Computed values

We ran DFT-r2SCAN on the Ta-Nb-V-Al compound TaNb3V4Al4 (Pmm2) ((001) biaxial strain, ε_∥ = +1%, ε_⊥ = 0) and found that its softest optical mode frequency at q = 0 (negative if unstable) is 93.21 1/cm.
We ran DFT-r2SCAN on ordered SrS0.8Te0.2 (I4/m) and found that its static dielectric constant ε_0 is 11.8.
When the Ir-Rh-Pt compound IrRhPt10 (I4/mmm) ((001) biaxial strain, ε_∥ = +3%, ε_⊥ = 0) is calculated with PET-OMAD-S (machine-learned potential), the strain energy is 45.08 meV per atom and the average of the two in-plane principal stresses (tension taken as positive) is 15.12 GPa.
We ran BEEF-vdW on Pt3Cu2Ga (P2/m) and found that its electronic density of states near the Fermi level (within about 0.4 eV) is 0.395 states/eV per atom.
When Li5AgCu4 (Cmmm) (-2.25% uniaxial strain along [100]) is calculated with DFT-PBEsol, the cell volume per atom is 13.3 Å3/atom.
We ran DFT-HSE06 on ordered Zn0.75Cd0.25Se (Amm2) and found that its crystal density is 5.017 g/cm3, its mean nearest-neighbour (NN) spacing is 2.482 Å, its unit-cell parameter a is 4.117 Å, its b is 9.889 Å, its unit-cell parameter c is 10.15 Å and its ⟨d_NN⟩ (Se site, 4-fold coordination) is 2.523 Å.
When SrSi2-type BaSi2 (+2% (111) biaxial strain) is calculated with DFT-PBEsol, the cell volume per atom is 25.4 Å3/atom. Experiment gives unstrained BaSi2 (P-3m1) a volume of 25.20 Å³/atom (diffraction).
We ran DFT-HSE06 on L12 CrCo3 (remark: doubtful: the cells may be in different spin or electronic states, so their differences needn't come from the stated change) and found that its electronic density of states near the Fermi level (within about 0.2 eV) is 0.230 states/eV per atom, its spin polarization P close to the Fermi level is -76.90 % and its largest single-site spin moment (m_max) is 3.489 μB.
We ran rVV10 on CS2 (Cmce) (external pressure of 6 GPa) (remark: without LO-TO splitting) and found that its highest-frequency Γ mode without LO–TO splitting is 1512 1/cm. Experimentally, CS2 (Cmce) at ambient pressure has a highest zone-centre phonon of 1530 cm⁻¹ (ATR infrared).
We ran DFT-PBEsol on Ga8AsN7 (P3m1) and found that its crystal density is 6.066 g/cm3, its mean nearest-neighbour (NN) spacing is 1.983 Å, its unit-cell parameter a is 6.569 Å, its unit-cell parameter c is 5.353 Å, its average nearest-neighbor distance around N (CN = 4) is 1.980 Å and its average nearest-neighbor distance around As (CN = 4) is 2.280 Å.
We ran DFT-HSE06 on the strontium nickel zinc nitride Sr2NiZnN (P4/mmm) and found that its electronic density of states near the Fermi level (within about 0.4 eV) is 0.582 states/eV per atom.
We ran DFT-HSE06 on Ti2W (I4/mmm) and found that its electronic density of states near the Fermi level (within about 0.2 eV) is 1.120 states/eV per atom and its ⟨v_F⟩ is 3.346 10⁵ m/s.
We ran DFT-r2SCAN on the Cs-Sr-Mg-Bi compound Cs2SrMgBi2 (P-4m2) (remark: without LO-TO splitting) and found that its highest-frequency Γ mode without LO–TO splitting is 177 1/cm.
We ran DFT-HSE06 on the Zn-Ag-In-Al compound ZnAgIn2Al6 (Amm2) and found that its electronic density of states near the Fermi level (within about 0.4 eV) is 0.292 states/eV per atom, its VRH shear modulus G is 29.02 GPa, its Young's modulus (Voigt–Reuss–Hill average) is 75.48 GPa, its ω_max(Γ) of the simulation cell is 360.8 1/cm, its ΔH_mix relative to ZnInAl3 (Cm) and AgInAl3 (Cm) is -1.592 meV per atom and its Poisson's ratio (Voigt–Reuss–Hill average) is 0.300.
When CsLiSnBr4Cl2 (C2) is calculated with r2SCAN+D3(BJ), the CBM effective mass is 1.01 m₀.
When the Pt-In compound PtIn2 (Fm-3m) (under uniaxial strain of +0.75% in the [110] direction) is calculated with MACE-MPA-0 (machine-learned potential), the cell volume per atom is 22.7 Å3/atom. In the lab, unstrained PtIn2 (Fm-3m) shows a volume of 21.37 Å³/atom (diffraction).
We ran r2SCAN+rVV10+SOC on In4PAsSb2 (R3m) (external pressure of 2 GPa) and found that its cell volume per atom is 29.6 Å3/atom.
When K2AgSbO4 (I-4) (+2% (001) biaxial strain) is calculated with DD-r2SCANH, the calculated band-gap energy is 3.92 eV.
We ran MACE-MPA-0 (machine-learned potential) on the Sr-Cu-Zn compound Sr2CuZn (R3m) (remark: without LO-TO splitting) and found that its highest-frequency Γ mode without LO–TO splitting is 149 1/cm.
We ran SevenNet-l3i5 (machine-learned potential) on the iridium nitride IrN2 (P21/c) (under uniaxial strain of -1.2% in the [010] direction) and found that its cell volume per atom is 9.3 Å3/atom.
We ran RPA@r2SCAN on the titanium tantalum carbide TiTa2C3 (Immm) and found that its E_form is -0.85 eV/atom.
We ran vdW-DF2 on Mg2NiAu (Fm-3m) and found that its softest optical mode frequency at q = 0 (negative if unstable) is 93.29 1/cm.
When NaBiOTe (P4/nmm) is calculated with DFT-PBEsol, the C33 is 82.28 GPa, the C44 is 17.06 GPa, the Poisson's ratio (Voigt–Reuss–Hill average) is 0.323, the longitudinal wave speed c_L in a polycrystal is 3.498 km/s, the polycrystalline transverse sound velocity is 1.790 km/s and the Debye temperature (elastic) is 212.9 K.
We ran DFT-r2SCAN on the strontium thorium chloride SrThCl6 (R-3) (shear strain of +2.25% between the [11-20] and [0001] directions) and found that its mean nearest-neighbour (NN) spacing is 2.721 Å, its shortest Cl–neighbor distance in the first coordination shell is 2.694 Å and its maximum distance from Cl to its first-shell neighbors is 2.924 Å.
We ran DFT (LDA) on CrCuSe4 (P2/m) (on the lattice of CrAuSe4) and found that its magnetic moment per atom is 0.00 μB/atom.
We ran DFT-PBEsol on the Ti-Ni-Al compound TiNi4Al5 (P4/mmm) and found that its E_form is -0.63 eV/atom.
We ran DFT-r2SCAN on tetragonal BaO2 (shear strain of +3.6% between the [001] and [110] directions) and found that its strain energy is 2.091 meV per atom and its shear component of the stress tensor is 1.120 GPa.
We ran DFT (LDA) on ordered Sc0.5Ga0.5N (R-3m) and found that its CBM effective mass is 0.33 m₀.
We ran DFT-PBEsol on BaSr2Pb3Se4S2 (C2) and found that its longitudinal wave speed c_L in a polycrystal is 3.712 km/s, its polycrystalline transverse sound velocity is 2.081 km/s and its Debye temperature (elastic) is 224.2 K.
When HfTiSe2Te2 (P-3m1) is calculated with HSE06+D3(BJ), the cell volume per atom is 23.7 Å3/atom.
We ran rVV10 on Sc3VO4Cl4 (Fmm2) and found that its magnetic moment per atom is 0.17 μB/atom.
When Ti3Mo5 (Im-3m) is calculated with DFT-PBEsol, the cell volume per atom is 15.2 Å3/atom.